Simulation summary

Q: What does PBE+D3(BJ) give for WTe2 (Pmn21) ([010]–[100] shear strain: +0.75%)?
A: The electronic density of states near the Fermi level (within about 0.4 eV) is 0.290 states/eV per atom, the energy relative to the unstrained structure is 0.237 meV/atom and the shear component of the stress tensor is 0.407 GPa.

Task: estimate the SevenNet-0+D3(BJ) (machine-learned potential) result for NaBiTi2O6 (P4/mmm).
Answer: enthalpy of formation -2.50 eV atom⁻¹

Q: What does PET-MAD-S 1.6 (machine-learned potential) give for HfVNbN3 (Imm2) (remark: without LO-TO splitting)?
A: The top zone-centre optical mode is 590 1/cm.

Task: estimate the r²SCAN result for an atomically thin sheet of AuBr (in-plane strain: -1%, biaxial).
Answer: softest optical mode frequency at q = 0 (negative if unstable) 36.43 1/cm

Q: What does PBEsol give for Cu7Ni (Fm-3m)?
A: The cell volume per atom is 11.2 Å³ per atom.

In the lab, unstrained CdTeMoO6 (tetragonal, P-421m) shows a band gap of 3.59 eV.
Q: What does HSE06@PBE give for CdTeMoO6 (P-421m) (biaxially strained by -1.5% in the (001) plane)?
A: The calculated bandgap is 4.45 eV.

Task: estimate the PBE result for HfGeSiN4 (Cm) (biaxially strained by +2.4% in the (001) plane).
Answer: cell parameter a 10.25 Å, b 6.239 Å, unit-cell edge length c 6.194 Å, mass density 6.808 g/cm³, mean nearest-neighbour distance 1.870 Å and shortest Hf nearest-neighbour distance 2.044 Å

Q: What does PBEsol give for LuIn3 (Pm-3m)?
A: The bulk modulus K is 65 GPa.

Task: estimate the WC result for CuAlTe2 (R-3m).
Answer: electronic density of states near the Fermi level (within about 0.2 eV) 0.472 states/eV per atom and mean Fermi velocity ⟨vF⟩ 5.593 10⁵ m/s

Q: What does PET-OMat-S (machine-learned potential) give for Co2InBi (P21) (under 4 GPa pressure)?
A: The cell volume per atom is 16.5 Å³ per atom.

Q: What does MACE-MPA-0 (machine-learned potential) give for Hg3Zn5S8 (P3m1)?
A: The softest optical mode frequency at q = 0 (negative if unstable) is 20.67 1/cm.

Q: What does PBEsol give for GaAlSb2 (R3m)?
A: The cell parameter a is 4.344 Å, the unit-cell edge length c is 21.27 Å, the mass density is 4.876 g/cm³, the mean nearest-neighbour distance is 2.655 Å, the shortest Al nearest-neighbour distance is 2.662 Å and the longest Al bond length in the first coordination shell is 2.672 Å.

Task: estimate the r²SCAN result for LaVNbO6 (C2).
Answer: net magnetic moment μ 0.11 μ_B/atom

Experimentally, BaMnO3 (hexagonal, P63/mmc) has an ordered moment of 3 μB (for Mn, 1.8 K).
Q: What does PBEsol give for 9R-BaMnO3 (remark: not the ground state)?
A: The largest on-site spin moment is 2.658 μ_B and the total-energy difference E − E_P63mc is -17.49 meV/atom.

When unstrained SiC (3C, F-43m) is measured, the hole mass is 0.45 m_e.
Q: What does PBEsol give for beta-SiC (biaxially strained by +1.5% in the (001) plane)?
A: The directional harmonic mean hole mass ⟨1/mh*⟩⁻¹ is 0.510 m0, the energy relative to the unstrained structure is 6.003 meV/atom and the half-trace of the in-plane stress tensor (compression negative) is 6.125 GPa.

Q: What does PBE give for BaSrZrPbO6 (Pmmm) (same cell size and shape as BaSrZrTiO6)?
A: The directional harmonic mean hole mass ⟨1/mh*⟩⁻¹ is 1.093 m0.

Q: What does SevenNet-l3i5 (machine-learned potential) give for IrCo2Si6 (P-3m1)?
A: The softest optical mode frequency at q = 0 (negative if unstable) is 64.43 1/cm.

Task: estimate the GW (G0W0 from PBE) result for Si3Sn (P-4m2) (biaxially strained by -0.8% in the (001) plane).
Answer: calculated bandgap 0.52 eV

Q: What does vdW-DF2 give for CuPt (P4/mmm) (under 4.5 GPa pressure)?
A: The cell volume per atom is 15.0 Å³ per atom.

Task: estimate the PBE result for AlIn5N6 (Cm).
Answer: cell volume per atom 15.0 Å³ per atom

Task: estimate the PBE result for TiMoGe (P3m1).
Answer: calculated bandgap 0.00 eV

Task: estimate the LDA result for InAl2P3 (I-4m2).
Answer: bulk modulus K 83 GPa

Q: What does r²SCAN give for an atomically thin sheet of SnO?
A: The calculated direct gap Eg,dir is 3.658 eV.

Q: What does PBEsol give for La3Tl (Pm-3m) (biaxially strained by +1.5% in the (001) plane)?
A: The electronic density of states near the Fermi level (within about 0.2 eV) is 1.379 states/eV per atom, the energy relative to the unstrained structure is 2.134 meV/atom and the half-trace of the in-plane stress tensor (compression negative) is 0.795 GPa.

Q: What does PBE give for an atomically thin sheet of Sb2SeTe2 (in-plane strain: -0.5%, biaxial)?
A: The softest optical mode frequency at q = 0 (negative if unstable) is 46.60 1/cm.

Measurements on YAlO3 (Pnma) find a refractive index of 1.95 (298 K, Ce-activated) and a size of the birefringence of 0.017 (single crystal, at 589 nm). Measurements on YAlO3 (orthorhombic distorted perovskite (Pbnm), Pnma) find an electronic permittivity of 3.7 (single crystal, along c, 300 K, spectroscopic ellipsometry).
Q: What does PBEsol give for hexagonal YAlO3?
A: The softest optical mode frequency at q = 0 (negative if unstable) is 111.7 1/cm, the ε∞ (isotropic average) is 3.853, the directionally averaged long-wavelength refractive index is 1.963 and the double refraction (ne − no) is -0.045.

Q: What does PBE give for Al2AsSb (R3m)?
A: The electron band mass is 0.08 m0.

Experiment gives PdFe (disordered fcc, Fm-3m) a saturation moment per atom of 1.5 μB (298 K, atomically disordered).
Q: What does LDA give for PdFe (R-3m)?
A: The net magnetic moment μ is 1.57 μ_B/atom.

Q: What does r²SCAN give for MgMn6Sn6 (P6/mmm) (remark: doubtful: it includes the strain energy of another functional's geometry)?
A: The enthalpy of formation is -0.04 eV atom⁻¹.

Q: What does PBE give for HgCd2STe2 (P3m1)?
A: The elastic constant C44 is 12.04 GPa, the ν (Hill average) is 0.344, the polycrystalline longitudinal elastic wave velocity vl is 3.085 km s⁻¹, the shear sound speed (polycrystalline) is 1.506 km s⁻¹ and the Debye characteristic temperature from elastic data is 157.2 K.

Q: What does PBE give for YNbTe2 (P-3m1)?
A: The mass density is 7.279 g/cm³, the mean nearest-neighbour distance is 2.909 Å, the cell parameter a is 3.803 Å, the unit-cell edge length c is 7.958 Å and the average Y-site bond length (12 nearest neighbors) is 3.441 Å.

Task: estimate the PBEsol result for Cs2NaAlCl6 (Fm-3m).
Answer: total (electronic + ionic) dielectric constant 7.3